Simulation summary

formula & symmetry & system & measured & theory & remark & result \\
\hline
AlB2-type niobium diboride & - & -2.4% biaxial strain in the (0001) plane & - & PET-OMAD-S (machine-learned potential) & without LO-TO splitting & top zone-centre optical mode 844 cm-1 \\
RbSnBr$_3$ (rubidium tin bromide) & Pm$\bar{3}$m & +0.5% biaxial strain in the (111) plane & - & PET-MAD-S 1.6+D3(BJ) (machine-learned potential) & without LO-TO splitting & top zone-centre optical mode 70 cm-1 \\
Cd$_4$YPO$_4$ & P4/mmm & +2.4% biaxial strain in the (001) plane & - & r²SCAN & - & E$_{strained}$ − E$_{unstrained}$ 12.76 meV per atom; average in-plane stress (σ$_{xx}$ + σ$_{yy}$)/2 (tensile > 0) 4.944 GPa \\
Cs2PNO6 & Pm & - & - & AM05 & - & computed electronic band gap 3.04 eV \\
ordered Ge$_{0.2}$Si$_{0.8}$C & P3m1 & - & - & PET-OMAD-S (machine-learned potential) & - & polycrystalline shear modulus in the Voigt-Reuss-Hill approximation 167.9 GPa; modulus of elasticity (Hill average) 396.0 GPa; elastic stiffness constant C$_{11}$ 454.7 GPa; elastic stiffness constant C$_{12}$ 104.2 GPa; elastic stiffness constant C$_{13}$ 57.20 GPa; elastic stiffness constant C$_{33}$ 506.7 GPa \\
elpasolite Cs2NaYF6 & Fm-3m & - & - & GGA-PBE & - & computed lowest direct band-gap energy E$_{dir}$ 6.887 eV \\
Sn$_2$Si$_3$C$_4$Ge & Cm & +3% biaxial strain in the (001) plane & - & GGA-PBEsol & - & volume per atom 15.0 Å^3/atom \\
Zr$_4$SSe$_6$Te & P3m1 & +1% biaxial strain in the (0001) plane & - & PBE+D3(BJ) & - & volume per atom 24.9 Å^3/atom \\
GaBP2 & P-4m2 & on the lattice of AlBP2 & - & r²SCAN & without LO-TO splitting & top zone-centre optical mode 675 cm-1 \\
Pd$_3$Pt$_3$CoMn & P$\bar{4}$m2 & -3.6% uniaxial strain along [001] & - & GGA-PBE & - & volume per atom 14.7 Å^3/atom \\
AlSrGeH & P3m1 & - & - & GGA-PBEsol & - & wavenumber of the lowest-lying optical phonon at the Brillouin zone centre (negative if imaginary) 119.3 cm-1 \\
L12 FePt$_3$ & Pm$\bar{3}$m & - & - & SevenNet-l3i5 (machine-learned potential) & not the ground state & wavenumber of the lowest-lying optical phonon at the Brillouin zone centre (negative if imaginary) 118.2 cm-1 \\
GaInAsSb & R3m & +2% biaxial strain in the (0001) plane, other dimensions held & - & LDA & - & average nearest-neighbor distance 2.619 angstrom; minimum first-shell coordination distance d$_{min}$ of In 2.626 angstrom; d$_{max}$ from In to its first coordination shell 2.746 angstrom \\
Ta$_2$O$_5$ (tantalum pentoxide) & Cmmm & +1% uniaxial strain along [010] & unstrained Ta2O5 (Amm2): band gap = 4.0 eV (powder, diffuse reflectance) & HSE06@PBE & - & computed lowest direct band-gap energy E$_{dir}$ 4.566 eV \\
AlScYN$_3$ & Imm2 & +3.6% uniaxial strain along [001], other dimensions held & - & LDA & - & conduction-band effective mass 0.29 m₀ \\
SiGeP$_2$O & P2$_1$ & +1% biaxial strain in the (010) plane & - & r²SCAN & - & computed lowest direct band-gap energy E$_{dir}$ 1.816 eV \\
ZrMg$_4$GeO$_8$ & C2/m & - & - & rigid-ion Morse (force field) & - & wavenumber of the lowest-lying optical phonon at the Brillouin zone centre (negative if imaginary) 156.6 cm-1 \\
Zn$_2$CdS$_3$ & P3m1 & +1.6% biaxial strain in the (0001) plane & - & mBJ & - & computed electronic band gap 3.04 eV \\
MoTi$_2$ZrN$_4$ & R3m & at 1.5 GPa & - & GGA-PBE & - & cell length a 3.075 angstrom; unit-cell parameter c 30.18 angstrom; mass density 6.831 g/cm^3; average nearest-neighbor distance 2.155 angstrom; minimum first-shell coordination distance d$_{min}$ of Ti 2.115 angstrom; d$_{max}$ from Ti to its first coordination shell 2.160 angstrom \\
ordered Mo$_{0.5}$W$_{0.5}$Se$_2$ & P$\bar{6}$m2 & - & - & r²SCAN & doubtful: it includes the strain energy of another functional's geometry & enthalpy of formation -0.66 eV per atom \\
TaCrCN & R3m & - & - & AM05 & doubtful & mean density of states in a window of roughly ±0.2 eV centred on E$_F$ 0.387 states/eV per atom; spin polarization around the Fermi energy 3.49 % \\
BiNaSSe & I4$_1$md & -1% biaxial strain in the (110) plane & - & GGA-PBEsol & - & computed lowest direct band-gap energy E$_{dir}$ 0.755 eV \\
MnRu$_2$Nb & Fm$\bar{3}$m & - & - & rSCAN & - & mean density of states in a window of roughly ±0.2 eV centred on E$_F$ 0.674 states/eV per atom; ⟨v$_F$⟩ 3.742 10⁵ m/s; spin polarization around the Fermi energy 69.89 %; maximum site-projected spin moment 3.690 μ_B \\
Rh$_2$FeMn & P4/mmm & - & - & PW91 & - & volume per atom 13.8 Å^3/atom \\